According to r²SCAN, RbAu<sub>3</sub>Se<sub>2</sub> [No. 164] has a volume of 29.7 Å³/atom. Experimentally, RbAu3Se2 (P-3m1) has a volume of 28.17 Å³/atom (diffraction).

According to GGA-PBE, In<sub>2</sub>AlGaO<sub>6</sub> [No. 8] ((001) plane strained biaxially by +1.5%, remaining dimensions unchanged) has a mean electron effective mass of 0.24 m_e.

At the LDA level, HfWO4 [P21/c] (-1% uniaxial strain along [010]) shows a longest distance from Hf to its first shell of neighbours of 2.123 Å and a mean transverse strain of 0.409 %.

At the GGA-PBEsol level, an ultrathin sheet of nickel oxide (+2.4% in-plane uniaxial strain perpendicular to the shortest lattice vector, other dimensions fixed) shows a net magnetic moment of 0.55 μB/atom.

According to GGA-PBE, TiW [No. 65] has a density of states within about 0.2 eV of the Fermi level of 1.411 states/eV per atom and a mean Fermi velocity of 3.986 10⁵ m/s.

At the SCAN level, KAlHf<sub>2</sub>O<sub>6</sub> [No. 123] (remark: doubtful: it includes the strain energy of another functional's geometry) shows a formation energy of -2.73 eV/atom.

At the GGA-PBE level, VMo3P4 [Pmm2] shows a longest distance from P to its first shell of neighbours of 2.481 Å.

At the GW (G₀W₀@PBE) level, CuBiO2 [P3m1] (at 4 GPa) shows a calculated band gap of 1.44 eV.

According to GGA-PBE, ordered HgS0.25Se0.25Te0.5 [Pm] has a mean distance from the Hg site to its 4 nearest neighbours of 2.776 Å.

According to GGA-PBEsol, barium aluminum tantalate [No. 225] has a shear modulus (Hill average) of 104.6 GPa, a Young's modulus (Hill average) of 261.9 GPa, a Poisson's ratio (Hill average) of 0.252, a longitudinal speed of sound in a polycrystal of 6.407 km/s and a transverse speed of sound in a polycrystal of 3.691 km/s.

According to SCAN, a sheet of TiPt2S2Se4 (remark: doubtful) has an electron affinity of 4.89 eV.

At the LDA level, SnGeSi<sub>2</sub>O<sub>8</sub> [No. 1] (+1% equibiaxial strain in (001)) shows a volume of 13.9 Å³/atom.

At the HSE06@PBE level, Li<sub>8</sub>PtO<sub>6</sub> [No. 148] (under 10 GPa pressure) shows a calculated smallest direct gap of 4.219 eV.

According to rVV10, AlB<sub>2</sub>N<sub>3</sub> [No. 42] (under 2 GPa pressure) has a lowest optical phonon at the zone centre (negative if imaginary) of -37.55 cm⁻¹.

At the CHGNet 0.3.0 (machine-learned potential) level, cubic perovskite barium titanate (+1.2% equibiaxial strain in (001)) shows a volume of 13.3 Å³/atom. In experiments on unstrained BaTiO3 (Pm-3m), the volume is 12.87 Å³/atom (diffraction).

According to GGA-PBE, Mg2CuZnO4 [P4mm] (on the lattice of Mg2CdZnO4) has a density of states within about 0.2 eV of the Fermi level of 0.237 states/eV per atom, a spin polarisation near the Fermi level of -51.93 % and a largest spin moment on one atom of 0.466 μB.